Al5P3As2 (space group I-4m2) by r²SCAN → unit-cell parameter a 3.932 angstrom, unit cell dimension c 27.76 angstrom
alpha-quartz SiO2 (0001) surface, 5.5 Å film by r²SCAN → theoretical direct gap Eg,dir 4.222 eV; vs measured: bulk SiO2 (P42/mnm): optical gap 8.75 eV (single crystal, 290 K, optical absorption threshold)
SnSi2CGe2 (space group P1), Bi substituting for Sn (next to 2 C and 2 Ge), 1 in 6 by PET-OMAD-S (machine-learned potential) → substitution energy E_sub 0.39 eV
Sn2STe (space group R-3m) by GGA-PBEsol → theoretical energy gap between occupied and unoccupied states 0.000 eV
NbMo3As4 (space group Pm), under -1% of biaxial strain in the (001) plane (on the ordered crystal's own axes) by GGA-PBEsol → density of states N(E) averaged over approximately EF ± 0.4 eV 0.577 states/eV per atom
HfZr2N3 (110) surface (space group I4/mmm), 4.5 Å film by PET-OMAD-S (machine-learned potential) → γ_surf 1.46 J/m^2
Li2SbNbO6 (010) surface (space group Amm2), 6.6 Å film by GGA-PBEsol → ionisation energy 7.82 eV
KAuCl4 (space group P21/c), neutral interstitial gold, 24-atom cell, from the pure elements by GGA-PBE → defect formation enthalpy ΔHf 0.80 eV
Sb4Se3Te3 (space group C2/m), sheet, 1 layer by PBE+D3(BJ) → nearest-neighbor distance averaged over all atoms 2.888 angstrom, separation of the outermost nuclei along the surface normal 7.259 angstrom, unit-cell parameter a 4.125 angstrom, b 7.138 angstrom
L12 PtNi3 (space group Pm-3m), Zn substituting for Pt, 1 in 8 by GGA-PBE → substitution energy E_sub -0.14 eV
Fe3Co10Ni (space group P3m1) by r²SCAN → density of states N(E) averaged over approximately EF ± 0.4 eV 0.810 states/eV per atom, spin polarization near the Fermi level -68.48 %, largest atomic spin magnetic moment 2.728 μ_B
cubic double perovskite Cs2AgInBr6, selenium on the bromine site, 16.7% Se by GGA-PBEsol (remark: doubtful) → ΔV_atom/V_atom -1.023 %
CoSO (space group P3m1), sheet, 1 layer by rev-vdW-DF2 (remark: doubtful) → density of states N(E) averaged over approximately EF ± 0.2 eV 0.955 states/eV per atom
Pt6Si2Ge (space group P-6) by GGA-PBEsol (remark: doubtful: the cell and its end members may not have kept one structure) → ΔH_mix relative to Pt2Si (P-62m) and Pt2Ge (P-62m) -8.246 meV atom⁻¹
AcN (space group P63mc), lanthanum on the actinium site, 1 in 18 by GGA-PBEsol → substitution energy E_sub -0.39 eV
CoNi2Si6 (space group Immm), neutral nickel vacancy, 36-atom cell by GGA-PBEsol → mean outward relaxation of the nearest neighbours around the defect -0.111 angstrom, largest host-atom relaxation distance 0.127 angstrom
Ge5C3 (space group P-43m) by GFN1-xTB (tight binding) → bulk elastic modulus 121 GPa
GeO2 (100) surface (space group P43212), 10.0 Å film by vdW-DF-cx → γ_surf 0.59 J/m^2
Ga4P2AsSb (space group R3m) by HSEsol → theoretical VBM–CBM gap 0.42 eV
Bi2ScAlO6 (space group I4/m) by GGA-PBEsol → hole effective mass (harmonic mean over directions) 0.949 m₀
Sb2Te3 (space group R-3m), neutral tellurium-on-antimony antisite, under -1% of biaxial strain in the (0001) plane, 35-atom cell, Sb-rich by PBE+D3(BJ) → defect formation enthalpy ΔHf 1.07 eV
ZnSn2O5 (001) surface (space group Cmcm), 5.1 Å film by GGA-PBEsol → γ_surf 1.88 J/m^2
hexagonal Na3Bi (0001) surface (space group P63/mmc), 9.6 Å film by HSE → theoretical VBM–CBM gap 0.54 eV; vs measured: Na3Bi (6-layer polytype, P63/mmc): band gap 0.07 eV (film, 3 layers, 4.5 K, scanning tunnelling spectroscopy)
Sc2Pt3Si2 (space group Pbam), neutral interstitial silicon, 28-atom cell by WC → density of states N(E) averaged over approximately EF ± 0.4 eV 0.312 states/eV per atom